{"compound": "(10-10)-oriented Cu4Hf3Si2 surface", "space_group": "P-62m, no. 189", "system": "t_film = 5.4 Å", "method": "r²SCAN+SOC", "calculated bandgap energy [eV]": 0.00}
{"compound": "Zn3S2Se", "space_group": "P3m1", "system": "(11-20) surface, 5.8 Å film", "method": "PBEsol", "γ_surf [J/m2]": 0.50}
{"compound": "CGa2Mo2", "space_group": "P63/mmc, no. 194", "system": "Si(Mo), 1 of 16 replaced", "method": "WC", "remark": "doubtful: it includes the strain energy of another functional's geometry", "substitutional energy [eV]": 2.57}
{"compound": "strontium peroxide", "space_group": "Cmcm, no. 63", "system": "Ba(Sr), 6.25% Ba substitution", "method": "HSE06", "calculated maximum bandgap in the neighbourhood of the Fermi energy [eV]": 4.436, "calculated E_gap (HOMO-LUMO) [eV]": 4.436}
{"compound": "(11-20)-oriented Ca2CuNi surface", "space_group": "R3m, no. 160", "system": "t_film = 4.0 Å", "method": "PBEsol", "D(E) averaged from about 0.2 eV below to about 0.2 eV above EF [states/eV per atom]": 0.733}
{"compound": "Ca2CuS3", "space_group": "C2/m, no. 12", "method": "HSE06", "D(E) averaged from about 0.4 eV below to about 0.4 eV above EF [states/eV per atom]": 0.098}
{"compound": "(101)-oriented Al5Co4Ni surface", "space_group": "P4/mmm, no. 123", "system": "t_film = 11.0 Å", "method": "PBEsol", "work function φ [eV]": 4.17}
{"compound": "YZnZr2", "space_group": "P4mm, no. 99", "method": "r2SCAN", "D(E) averaged from about 0.4 eV below to about 0.4 eV above EF [states/eV per atom]": 1.013}
{"compound": "In2AlP3", "space_group": "C2221", "system": "Hg substituting for In (site 1 of 2), 1 in 8", "method": "r²SCAN+rVV10", "calculated maximum bandgap in the neighbourhood of the Fermi energy [eV]": 1.698, "calculated E_gap (HOMO-LUMO) [eV]": 0.000}
{"compound": "Ca2GeMg2Si", "space_group": "Imma, no. 74", "method": "SevenNet-0 (machine-learned potential)", "incompressibility [GPa]": 50}
{"compound": "Hf3ZrN4O2", "space_group": "Amm2", "method": "PBEsol", "remark": "doubtful: it relaxed to a cell whose proportions differ from the given one's by over 8%", "E_f [eV per atom]": -2.31}
{"compound": "Fe2CoNi", "space_group": "R3m", "system": "(11-20) surface, 4.9 Å film", "method": "PBEsol", "remark": "doubtful: the cells may differ in a second way, such as a distortion that only some of them made, so their differences needn't come from the stated change", "D(E) averaged from about 0.2 eV below to about 0.2 eV above EF [states/eV per atom]": 1.138, "spin polarization ratio near the Fermi energy [%]": -70.25}
{"compound": "(101)-oriented GaGe2V5 surface", "space_group": "I4/mcm, no. 140", "system": "t_film = 8.5 Å", "method": "PBEsol", "work function φ [eV]": 4.41}
{"compound": "RbC", "space_group": "Pnma", "system": "(010) surface, 9.4 Å film", "method": "HISS+SOC", "calculated minimum direct band gap [eV]": 3.589}
{"compound": "Sr3Ru4Sn4", "space_group": "I-43m", "system": "Pb substituting for Sn, 12.5% Pb", "method": "r2SCAN", "a-axis length [Å]": 8.135, "doped-site bond distance d_avg, averaged over the 4 nearest neighbours [Å]": 2.747, "lattice volume change on a per-atom basis [%]": 0.630}
{"compound": "MnO4Ti", "space_group": "P21/c, no. 14", "system": "V(Mn)^0, 36 atoms/cell", "method": "r2SCAN", "net spin magnetization integrated over the cell [Bohr magnetons]": 0.998, "max. atomic spin moment ms [Bohr magnetons]": 2.503}
{"compound": "(010)-oriented F6In2Ti surface", "space_group": "C2/m, no. 12", "system": "t_film = 11.3 Å", "method": "HSEsol", "calculated minimum direct band gap [eV]": 2.279}
{"compound": "Au3Hf3Ir2", "space_group": "P-62m, no. 189", "system": "Pd(Au), 1 of 9 replaced", "method": "r2SCAN", "remark": "doubtful", "D(E) averaged from about 0.4 eV below to about 0.4 eV above EF [states/eV per atom]": 0.454}
{"compound": "L12 Pb3U", "method": "PBEsol+SOC", "remark": "not the ground state; doubtful", "calculated bandgap energy [eV]": 0.00, "measured": "band gap = 0 eV (a metal, no gap)"}
{"compound": "(11-20)-oriented Al3As5BIn surface", "space_group": "R3m, no. 160", "system": "t_film = 3.9 Å", "method": "PBEsol", "γ_surf [J/m2]": 0.47}
{"compound": "Cu6Ni", "space_group": "P-1, no. 2", "method": "r2SCAN", "a-axis length [Å]": 2.523, "unit-cell parameter b [Å]": 4.353, "c-axis length [Å]": 7.527, "calculated density [g cm⁻³]": 9.272, "average nearest-neighbor distance [Å]": 2.496, "avg. distance from Ni to its 12 NNs [Å]": 2.503}
{"compound": "Ga9Hf2Mg", "space_group": "P4/mmm, no. 123", "system": "Ta(Hf), 1 of 8 replaced", "method": "MS1", "remark": "doubtful: it includes the strain energy of another functional's geometry", "substitutional energy [eV]": 1.42}
{"compound": "Cr4GeC2As", "space_group": "P-6m2", "system": "(11-20) surface, 5.9 Å film", "method": "PBEsol", "D(E) averaged from about 0.2 eV below to about 0.2 eV above EF [states/eV per atom]": 0.819, "spin polarization ratio near the Fermi energy [%]": 27.70, "max. atomic spin moment ms [Bohr magnetons]": 1.691}
{"compound": "R-phase bismuth ferrite", "system": "Hf(Bi), 1 of 6 replaced", "method": "rSCAN", "remark": "doubtful", "net spin magnetization integrated over the cell [Bohr magnetons]": 0.361, "max. atomic spin moment ms [Bohr magnetons]": 3.959}